Calculated properties

[DFT-PBEsol] CoIr2Ru (space group I4/mmm): lowest zone-center optical phonon frequency (negative if imaginary) = 142.0 cm-1
[r2SCAN+D3(BJ)] black P (space group Cmce): a-axis lattice constant = 3.296 Å, b lattice parameter = 10.62 Å, c-axis lattice parameter = 4.443 Å, density = 2.647 g/cm³, nearest-neighbor distance averaged over all atoms = 2.208 Å, mean interatomic distance between phosphorus and its 3 nearest neighbouring atoms = 2.220 Å; vs experiment: a = 3.316, b = 10.484, c = 4.379 Å (orthorhombic black phosphorus (A17), Cmce setting, X-ray diffraction, on the paper's own axes), density 2.69 g/cm³ (orthorhombic black)